DFT results

Task: estimate the PBEsol result for KAuO$_2$ (Cmcm) (+1.5% (001) biaxial strain, out-of-plane dimension fixed).
Answer: E$_{strain}$ 1.798 meV per atom and mean biaxial stress (tension positive) 0.962 GPa

Task: estimate the PBEsol result for Ga$_5$P$_4$Sb (Imm2).
Answer: formation energy from the elements -0.31 eV atom⁻¹

Task: estimate the HSE06 result for R-Nb$_2$O$_5$ (-2% axial strain in the [010] direction).
Answer: calculated band gap 3.81 eV
In experiments on unstrained Nb2O5 (U3O8 type), the band gap is 3.3 eV.

Task: estimate the PBE0 result for AgAlSe$_2$ (P3m1) (+1.5% axial strain in the [1$\bar{1}$00] direction).
Answer: volume per atom 21.6 Å3/atom
Experimentally, unstrained AgAlSe2 (I-42d) has a volume of 23.83 Å³/atom (diffraction).

Q: What does rVV10 give for Zn$_3$NCl$_2$I (Pm)?
A: The minimum optical phonon frequency ω$_{min}$ at the Γ point (imaginary modes negative) is 53.96 cm^-1.

Task: estimate the r2SCAN+rVV10 result for BSe (P6$_3$mc).
Answer: formation energy from the elements 0.72 eV atom⁻¹

Q: What does N12-SX give for MgHg3Te4 (P-4m2)?
A: The calculated minimum vertical band gap is 0.558 eV.

Task: estimate the TM result for MgYAuGa (F$\bar{4}$3m) (under uniaxial strain of +2% in the [110] direction, other dimensions fixed) (remark: doubtful).
Answer: electronic density of states near the Fermi level (within about 0.2 eV) 0.340 states/eV per atom

Q: What does HISS give for PdAuSn (I4mm)?
A: The minimum optical phonon frequency ω$_{min}$ at the Γ point (imaginary modes negative) is 89.80 cm^-1.

Task: estimate the PBEsol result for BaLi$_2$HfSe$_3$S (Cm).
Answer: isotropic aggregate V$_S$ 1.651 km s⁻¹ and Debye temperature derived from elastic moduli 187.6 K

Q: What does PET-MAD-S 1.6 (machine-learned potential) give for SrN$_6$ (Fddd)?
A: The minimum optical phonon frequency ω$_{min}$ at the Γ point (imaginary modes negative) is 49.68 cm^-1.

Task: estimate the r2SCAN result for stannite Cu$_2$CdSiTe$_4$ (-3% axial strain in the [100] direction) (remark: without LO-TO splitting).
Answer: highest optical phonon frequency at Γ 354 cm^-1

Q: What does HSE06 give for LaAl$_2$SiSn (P3m1)?
A: The electronic density of states near the Fermi level (within about 0.2 eV) is 0.335 states/eV per atom.

Task: estimate the HISS result for Rb$_4$ZnP$_2$ (R$\bar{3}$m).
Answer: electron effective mass m* 0.29 m_e

Task: estimate the SCAN result for Na$_3$AuO (Pm$\bar{3}$m) (+3% (001) biaxial strain).
Answer: calculated band gap 1.31 eV

Task: estimate the r2SCANh result for Hg$_3$Cd$_2$Se$_5$ (R3m).
Answer: calculated minimum vertical band gap 0.277 eV

Q: What does r2SCAN give for CaSi$_2$ (P4$_3$32)?
A: The calculated band gap is 0.00 eV.
Experiment gives CaSi2 (6-layer polytype, R-3m) a band gap of 0 eV (metallic, no gap).

Q: What does PBEsol give for LaSbO$_3$ (R3m)?
A: The static ε$_r$ is 9.3.

Task: estimate the r2SCAN result for Ti$_2$Ir$_2$NiCuAl$_2$ (P$\bar{4}$m2).
Answer: density 9.940 g/cm3, average nearest-neighbor distance 2.607 Å, a-axis length 4.250 Å, lattice parameter c 6.070 Å and mean bond length between the Ir site and its 8 nearest neighbours 2.611 Å

Q: What does HSE06 give for Sr$_2$Al$_3$Zn (R$\bar{3}$m) (remark: doubtful: it includes the strain energy of another functional's geometry)?
A: The formation energy from the elements is -0.23 eV atom⁻¹.

Task: estimate the PBEsol result for BaAgCuSi (R3m).
Answer: incompressibility 57 GPa

Q: What does r2SCAN give for NiF$_3$ (Pm$\bar{3}$m) (remark: doubtful; without LO-TO splitting)?
A: The highest optical phonon frequency at Γ is 576 cm^-1.

Q: What does MACE-MPA-0 (machine-learned potential) give for Hf$_2$NbV$_5$S$_{12}$ (P1) (+1.2% (001) biaxial strain)?
A: The minimum optical phonon frequency ω$_{min}$ at the Γ point (imaginary modes negative) is 38.60 cm^-1.

Task: estimate the rVV10 result for AlGeTe$_3$ (P$\bar{3}$1m).
Answer: elastic stiffness coefficient c$_{33}$ 32.50 GPa, elastic stiffness coefficient c$_{44}$ 6.29 GPa and ν$_{VRH}$ 0.286

Task: estimate the HISS result for TaSi2 (P4/nmm).
Answer: calculated band gap 0.00 eV
In experiments on TaSi2 (P6422), the band gap is 0 eV (a metal, no gap).

Q: What does r2SCAN+D3(BJ) give for BNbO$_4$ (F$\bar{4}$3m) (+2% (001) biaxial strain, out-of-plane dimension fixed)?
A: The minimum optical phonon frequency ω$_{min}$ at the Γ point (imaginary modes negative) is 111.8 cm^-1, the ⟨ε$_∞$⟩ is 2.705, the n$_{avg}$ (long-wavelength limit, mean over directions) is 1.645 and the linear birefringence (e-ray index minus o-ray index) is -0.014.

Q: What does r2SCAN give for geikielite (MgTiO$_3$) (+1% (11$\bar{2}$0) biaxial strain)?
A: The volume per atom is 10.4 Å3/atom.
In experiments on unstrained MgTiO3 (R-3), the volume is 10.25 Å³/atom (diffraction).

Q: What does rev-vdW-DF2 give for NbMoS$_3$Se (P3m1) (+0.75% axial strain in the [11$\bar{2}$0] direction)?
A: The electronic density of states near the Fermi level (within about 0.2 eV) is 0.505 states/eV per atom, the E$_{strain}$ is 0.554 meV per atom and the σ (uniaxial, tension positive) is 1.183 GPa.

Q: What does PET-OMat-S (machine-learned potential) give for Ti2MoSn (Cmcm)?
A: The shear modulus (VRH average) is 60.14 GPa, the Young's modulus E in the Hill approximation is 156.9 GPa, the ν$_{VRH}$ is 0.305, the polycrystalline longitudinal elastic wave velocity v$_l$ is 5.370 km s⁻¹, the isotropic aggregate V$_S$ is 2.845 km s⁻¹ and the Debye temperature derived from elastic moduli is 365.7 K.

Q: What does PET-OMAD-S+D3(BJ) (machine-learned potential) give for Cd$_2$HgSTe$_2$ (I$\bar{4}$m2) (remark: without LO-TO splitting)?
A: The highest optical phonon frequency at Γ is 253 cm^-1.

Q: What does HSE06 give for OsSbS (P21/c) (on the lattice of FeSbS)?
A: The calculated band gap is 2.14 eV.
Experimentally, unstrained OsSbS (P21/c) has a band gap of 1.2 eV (thermal gap, from data above 700 K, resistivity vs temperature).

Q: What does HISS give for BaPt2Zn2 (I4/mmm) (+1.12% shear strain between [100] and [001])?
A: The calculated band gap is 0.00 eV.